Simulation summary

When ZrIr4Zn (space group F-43m) (under 1.5 GPa) is calculated with LDA, the density of states N(E) averaged over approximately EF ± 0.2 eV is 0.788 states/eV per atom.
We ran PET-OMAD-S (machine-learned potential) on NbSiC2 (space group R3m) and found that its enthalpy of formation is 0.1 eV atom⁻¹.
We ran MACE-MPA-0 (machine-learned potential) on ScSbSe2Te2 (space group P-6m2) (remark: doubtful: it includes the strain energy of another functional's geometry) and found that its enthalpy of formation is -0.6 eV atom⁻¹.
We ran HSE06 on MgCd2Zn3Se6 (space group P31m) and found that its computed smallest valence-to-conduction band gap at the same k-point is 2.320 eV.
When NaLiAg2In4S8 (space group C2) (+4.5% (001) biaxial strain, out-of-plane dimension fixed) is calculated with PBEsol, the mh* (harmonic average over directions) is 0.491 m_e, the strain energy per atom is 29.72 meV/atom and the avg. in-plane stress (+ = tension) is 3.994 GPa.
When Heusler LiIrGa2 is calculated with PBEsol, the computed band gap Eg is 0.0 eV. Experiment gives LiIrGa2 (Fm-3m) a band gap of 0 eV (a metal, no gap).
When H4AsF (space group P6_3mc) is calculated with r2SCAN+D4, the computed smallest valence-to-conduction band gap at the same k-point is 5.649 eV.
When cubic AlAs is calculated with HSE06@PBE, the computed smallest valence-to-conduction band gap at the same k-point is 2.793 eV. Measurements on it find a smallest direct gap of 2.9 eV (300 K).
When Ta3VO10 (space group Pm) is calculated with LDA, the mass per unit volume is 6.876 g cm⁻³, the average distance from each atom to its closest neighbor is 1.849 Å, the lattice constant a is 3.845 Å, the unit cell dimension b is 3.753 Å, the lattice parameter c is 12.62 Å and the lattice angle β of the conventional cell is 90.30 °.
When Sn7C (space group P-43m) is calculated with GFN1-xTB (tight binding) (remark: without LO-TO splitting), the top zone-centre optical mode is 484 cm-1.
We ran PET-OMat-S (machine-learned potential) on ErP (space group Fm-3m) (remark: without LO-TO splitting) and found that its top zone-centre optical mode is 208 cm-1.
We ran PBE+D3(BJ)-ATM on YScSi2O7 (space group C2) (uniaxial strain ε = +2% along [100]) and found that its strain energy per atom is 3.324 meV/atom and its axial stress under uniaxial loading (tensile positive) is 4.388 GPa.
We ran PET-OMAD-S (machine-learned potential) on InGaAlP3 (space group P3m1) and found that its enthalpy of formation is -0.4 eV atom⁻¹.
When AlB3N4 (space group Imm2) (under 1 GPa) is calculated with PBE0@PBE, the computed smallest valence-to-conduction band gap at the same k-point is 4.819 eV.
When a 2D form of Zr3TiS8 (lattice parameters set to HfZr3S8 values) is calculated with r²SCAN, the ionisation energy is 6.8 eV.
When AgSrLaTeO6 (space group F-43m) is calculated with MACE-MPA-0 (machine-learned potential), the enthalpy of formation is -1.9 eV atom⁻¹.
When rock-salt InN (space group Fm-3m) is calculated with GFN1-xTB (tight binding) (remark: without LO-TO splitting), the top zone-centre optical mode is 257 cm-1. In the lab, InN (F-43m) shows a highest zone-centre phonon of 457 cm⁻¹ (film, Raman scattering).
We ran vdW-DF-cx on WMoSTe3 (space group Pmc2_1) ((001) biaxial strain, ε = +1%) and found that its electron band mass is 0.62 m_e.
We ran PBE on RhCuAl4 (space group I422) and found that its atomic volume is 15 Å³/atom.
When NaLi3H4 (space group Pmmm) ((100) biaxial strain, ε = -0.75%) is calculated with LDA, the mh* (harmonic average over directions) is 0.608 m_e.
We ran LDA on CdZnTe2 (space group R3m) ((0001) biaxial strain, ε = -2.25%) and found that its minimum optical phonon frequency ω_min at the Γ point (imaginary modes negative) is 32.97 cm-1.
We ran PBEsol on Cu2ZrP2 (space group P-3m1) and found that its atomic volume is 15 Å³/atom.
We ran WC on CrTaN2 (space group P4/mmm) (antiferromagnetic order between adjacent (100) planes) and found that its net spin moment is 0.0 μ_B/atom.
When In2SSe2 (space group P-3m1) ((0001) biaxial strain, ε = +1%) is calculated with r2SCAN+D3(BJ), the atomic volume is 25 Å³/atom.